{"compound": "InGaTe3", "space_group": "Cmc21", "system": "+3% uniaxial strain along [100]", "method": "r²SCAN+D3(BJ)", "a [Å]": 4.360, "b [Å]": 21.53, "unit-cell parameter c [Å]": 6.924, "density [g/cm³]": 5.798, "average nearest-neighbor distance ⟨dNN⟩ [Å]": 2.684, "shortest bond length from Te to its first coordination sphere [Å]": 2.583}
{"compound": "ZrHfCSb", "space_group": "No. 187", "method": "r²SCAN", "a [Å]": 3.441, "unit-cell parameter c [Å]": 13.80, "density [g/cm³]": 9.467, "average nearest-neighbor distance ⟨dNN⟩ [Å]": 2.486}
{"compound": "FeNi2MgN", "space_group": "P4/mmm", "method": "r²SCAN", "a [Å]": 3.856, "unit-cell parameter c [Å]": 3.753, "density [g/cm³]": 6.295, "average nearest-neighbor distance ⟨dNN⟩ [Å]": 2.060, "average distance from Mg to its 12 nearest neighbors [Å]": 2.702}
{"compound": "Ba4Ge3O10", "space_group": "No. 139", "system": "[110] axis strained uniaxially by +0.75%", "method": "HSE", "a [Å]": 3.948, "unit-cell parameter c [Å]": 28.61, "density [g/cm³]": 6.906, "average nearest-neighbor distance ⟨dNN⟩ [Å]": 2.118, "shortest bond length from O to its first coordination sphere [Å]": 1.860, "distance from O to its farthest first-shell neighbor [Å]": 1.974}
{"compound": "InAuNi2", "space_group": "No. 123", "method": "r²SCAN", "a [Å]": 4.004, "unit-cell parameter c [Å]": 3.584, "density [g/cm³]": 12.40, "average nearest-neighbor distance ⟨dNN⟩ [Å]": 2.687}
{"compound": "BAlAs2", "space_group": "No. 25", "system": "(001) biaxial strain, ε = +3%", "method": "HSE", "a [Å]": 3.770, "b [Å]": 11.70, "unit-cell parameter c [Å]": 5.042, "density [g/cm³]": 4.204, "average nearest-neighbor distance ⟨dNN⟩ [Å]": 2.210, "shortest bond length from As to its first coordination sphere [Å]": 2.104}
{"compound": "ordered Ga0.75Al0.25N", "space_group": "No. 160", "system": "[11-20] axis strained uniaxially by +0.8%", "method": "HSE", "a [Å]": 3.157, "unit-cell parameter c [Å]": 30.91, "density [g/cm³]": 5.428, "average nearest-neighbor distance ⟨dNN⟩ [Å]": 1.923, "shortest bond length from Ga to its first coordination sphere [Å]": 1.938, "distance from Ga to its farthest first-shell neighbor [Å]": 1.959}
{"compound": "ordered TiPtGe0.5Si0.5", "space_group": "No. 160", "system": "(0001) biaxial strain, ε = -3%", "method": "r²SCAN", "a [Å]": 4.051, "unit-cell parameter c [Å]": 41.95, "density [g/cm³]": 9.805, "average nearest-neighbor distance ⟨dNN⟩ [Å]": 2.510, "shortest bond length from Ge to its first coordination sphere [Å]": 2.524, "distance from Ge to its farthest first-shell neighbor [Å]": 2.612}
{"compound": "ordered In0.8Ga0.2P0.4Sb0.6", "space_group": "No. 160", "system": "(0001) biaxial strain, ε = +2%", "method": "r²SCAN", "a [Å]": 4.479, "unit-cell parameter c [Å]": 53.33, "density [g/cm³]": 5.142, "average nearest-neighbor distance ⟨dNN⟩ [Å]": 2.643, "shortest bond length from Sb to its first coordination sphere [Å]": 2.718, "distance from Sb to its farthest first-shell neighbor [Å]": 2.843}
{"compound": "tetragonal YNbO4", "space_group": "I41/a", "experiment": "a = 5.16, c = 10.89 Å (fergusonite-(Y), scheelite type), density = 5.7 g/cm³ (fergusonite, tetragonal, natural mineral)", "method": "HSE", "a [Å]": 5.185, "unit-cell parameter c [Å]": 10.97, "density [g/cm³]": 5.536, "average nearest-neighbor distance ⟨dNN⟩ [Å]": 1.940, "min. NN distance for Nb [Å]": 1.861}
{"compound": "PNO2F6", "space_group": "No. 12", "system": "under 3 GPa pressure", "method": "HSE06+D3", "remark": "doubtful: two programs disagree under rVV10", "a [Å]": 8.370, "shortest bond length from N to its first coordination sphere [Å]": 1.121, "distance from N to its farthest first-shell neighbor [Å]": 1.121, "dilatation ΔV/V [%]": -10.42}
{"compound": "strontium peroxide", "space_group": "No. 15", "system": "under 5 GPa pressure", "experiment": "SrO2 (tetragonal, I4/mmm) at ambient pressure: density = 4.78 g/cm³ (298 K)", "method": "GGA-PBEsol", "a [Å]": 7.346, "b [Å]": 3.476, "unit-cell parameter c [Å]": 7.357, "density [g/cm³]": 5.074, "average nearest-neighbor distance ⟨dNN⟩ [Å]": 1.820, "shortest bond length from O to its first coordination sphere [Å]": 1.480}
{"compound": "Nb2AuC", "space_group": "P63/mmc", "experiment": "a = 3.175, c = 14.062 Å (powder, X-ray diffraction)", "method": "r²SCAN", "a [Å]": 3.162, "unit-cell parameter c [Å]": 13.84, "density [g/cm³]": 10.95, "average nearest-neighbor distance ⟨dNN⟩ [Å]": 2.362}
{"compound": "YCuGa5", "space_group": "P4/mmm", "method": "r²SCAN", "a [Å]": 4.296, "unit-cell parameter c [Å]": 6.779, "density [g/cm³]": 6.652, "average nearest-neighbor distance ⟨dNN⟩ [Å]": 2.654}
{"compound": "ordered AgBSe0.5Te1.5", "space_group": "No. 5", "system": "(001) biaxial strain, ε = +3%", "method": "r²SCAN", "a [Å]": 11.74, "b [Å]": 6.337, "unit-cell parameter c [Å]": 5.845, "density [g/cm³]": 6.180, "average nearest-neighbor distance ⟨dNN⟩ [Å]": 2.339, "shortest bond length from B to its first coordination sphere [Å]": 2.108}
{"compound": "ordered In0.8Al0.2P0.2As0.8", "space_group": "No. 160", "method": "HSE", "a [Å]": 4.230, "unit-cell parameter c [Å]": 51.82, "density [g/cm³]": 5.069, "average nearest-neighbor distance ⟨dNN⟩ [Å]": 2.560, "shortest bond length from Al to its first coordination sphere [Å]": 2.455, "distance from Al to its farthest first-shell neighbor [Å]": 2.546}